Formula  Symmetry  System  Method  Remark  Result  lab value
Pb1 Sr2  #225  -  DFT (PBEsol)  -  bulk modulus 25 GPa  -
As2 Cs1 Mg3 P1 Zn1  #25  -  PET-OMat-S+D3(BJ) (machine-learned potential)  doubtful: the cell is unstable against strain in DFT  shear modulus (Hill average) 21.66 GPa; Young's modulus (Hill average) 53.59 GPa; Poisson's ratio (Hill average) 0.237; longitudinal speed of sound in a polycrystal 4.036 km/s; transverse speed of sound in a polycrystal 2.370 km/s; elastic Debye temperature 269.9 K  -
Nb2WVC4  P3m1  -  PET-OMat-S (machine-learned potential)  -  shear modulus (Hill average) 138.9 GPa; Young's modulus (Hill average) 360.9 GPa; elastic constant C11 499.9 GPa; elastic constant C12 186.3 GPa; elastic constant C13 161.1 GPa; elastic constant C33 689.1 GPa  -
Bi2 Sn1 Te4  #166  -  r2SCAN+rVV10  without LO-TO splitting  top optical phonon 143 cm⁻¹  highest zone-centre phonon = 131 cm⁻¹ (single crystal, Raman at 514 nm)
Mo1 Ta1 W2  #44  -  optPBE-vdW  -  density of states within about 0.2 eV of the Fermi level 0.396 states/eV per atom; mean Fermi velocity 7.654 10⁵ m/s  -
Be1 Mg3 S3 Se1  #8  -  r2SCAN meta-GGA  -  mean electronic relative permittivity 4.187; long-wavelength refractive index (mean over directions) 2.046  -
AgHg2AlSe4  I-42m  -  HSE06 hybrid DFT  -  calculated band gap 0.96 eV  -
Al2 In2 N7 Sc3  #166  under biaxial strain of +1% in the (0001) plane  PBE0  -  calculated band gap 2.50 eV  -
As6 Ga7 P1  #160  -  r2SCAN meta-GGA  without LO-TO splitting  top optical phonon 367 cm⁻¹  -
ordered In0.25Ga0.5Al0.25P  #12  lattice parameters set to InGa2AlAs4 values  optB88-vdW  -  density of states within about 0.2 eV of the Fermi level 0.378 states/eV per atom  -
In1 Ti2  #194  -  DFT-LDA  -  volume 17.5 Å³ per atom  -
delafossite CuInO2  -  +0.5% axial strain in the [0001] direction  HSE06 hybrid DFT  -  calculated band gap 1.65 eV  -
LiYCl4  C2/m  +2% uniaxial strain along [010]  r2SCAN+D3(BJ)  -  energy relative to the unstrained cell 1.517 meV/atom; uniaxial stress, positive in tension 0.968 GPa  -
B2 Ga3 Sb5  #160  -  r2SCAN meta-GGA  -  lowest optical phonon at the zone centre (negative if imaginary) 38.30 cm⁻¹; mean lattice thermal conductivity at 300 K 20.59 W/(m K); lattice thermal conductivity across the c axis at 300 K 23.68 W/(m K); mean lattice thermal conductivity at 300 K with a single isotope of each element 21.43 W/(m K)  -
wurtzite BP  P63mc  +1.6% uniaxial strain along [0001]  CAM-B3LYP  -  calculated smallest direct gap 6.735 eV  BP (F-43m): smallest direct gap = 4.25 eV (film, photo- and electroreflectance)
Sn3Si4C3  R3m  +2% biaxial strain in the (0001) plane  PET-OMat-S (machine-learned potential)  -  volume 18.6 Å³ per atom  -